DFT results

| compound | symmetry | case | theory | computed minimum direct energy gap [eV] | expt. |
|---|---|---|---|---|---|
| monoclinic Cu5Li3O4 | C2, no. 5 | - | r2SCAN meta-GGA | 1.638 | - |
| HfS3Se3W2 | - | 2D form, +1.5% biaxial strain in its plane | HSE06@PBE | 0.922 | - |
| orthorhombic GaInN2 | Pmc21, no. 26 | -0.75% uniaxial strain along [010] | HSE06@PBE | 1.607 | In0.5Ga0.5N (alloy, wurtzite, P63mc): band gap = 1.75 eV (film, 295 K, optical absorption) |
| trigonal CdMgS3Zn | P3m1, no. 156 | - | WC | 1.603 | - |